DFT results

| Crystal | Space group | System | observed | Theory | Remark | Result |
|---|---|---|---|---|---|---|
| GaIn$_3$N$_4$ | I-42m, tetragonal | +3% (001) biaxial strain, out-of-plane dimension fixed | - | HSE06 | - | calculated bandgap 0.6 eV |
| Rb2SiCl6 | Fm-3m | - | - | MS2 | - | mean atomic volume 27 A^3/atom |
| RbLi₂PSe₃S | Cm | - | - | HSE06 | - | calculated bandgap 2.7 eV |
| zinc-blende ZnS | - | -2% strain applied along the [001] axis | - | PBEsol | - | E(ε) − E(0) 1.452 meV/atom; uniaxial stress (tension positive) -1.111 GPa |
| Sr3SeTe2 | Immm | - | - | HSE06 | - | calculated minimum direct band gap 3.108 eV |
| Sr3YO | Pm-3m | - | - | PBEsol | without LO-TO splitting | ω$_{max}$(Γ) 177 cm⁻¹ |
| In$_2$Sc$_2$Se$_5$S | Cm, monoclinic | - | - | r2SCAN+D3(BJ) | - | bulk elastic modulus 36 GPa |
| Cd$_2$Mg$_2$STe$_3$ | Pmm2, orthorhombic | - | - | MACE-MPA-0 (machine-learned potential) | without LO-TO splitting | ω$_{max}$(Γ) 295 cm⁻¹ |
| AlTl$_2$H$_5$ | P4/mmm, tetragonal | - | - | PET-OMAD-S (machine-learned potential) | - | mean atomic volume 15 A^3/atom |
| zinc-blende MgTe | - | +1% strain applied along the [001] axis | unstrained MgTe (F-43m): band gap = 3.67 eV (2 K) | GW (G0W0 from r2SCAN) | - | calculated minimum direct band gap 3.990 eV |
| AuCu$_3$N | Pm-3m, cubic | - | - | PBEsol | without LO-TO splitting | ω$_{max}$(Γ) 557 cm⁻¹ |
| CaWO4 | I41/a | -1% uniaxial strain along [001] | - | HSE06 | - | calculated bandgap 5.8 eV |